DFT results

1. ordered Ga0.75Al0.25P (space group P3m1): GW (G₀W₀@PBEsol) calculated minimum direct band gap 2.300 eV
2. ordered ZnSe0.5Te0.5 (space group P3m1), +3% uniaxial strain along [0001], other dimensions held: HSE06@PBE calculated minimum direct band gap 1.069 eV; vs observed: unstrained ZnSe0.5Te0.5 (alloy, F-43m): band gap = 2.3 eV
3. Ta2O5 (tantala) (space group I4/mmm): GGA-PBEsol calculated minimum direct band gap 1.590 eV; vs observed: Ta2O5 (Amm2): band gap = 4.0 eV (powder, diffuse reflectance)
4. monoclinic hafnia (space group P2_1/c), at 3 GPa: GLLB-SC calculated minimum direct band gap 7.155 eV; vs observed: HfO2 (monoclinic, P21/c) at ambient pressure: smallest direct gap = 5.61 eV (powder, 300 K, diffuse reflectance)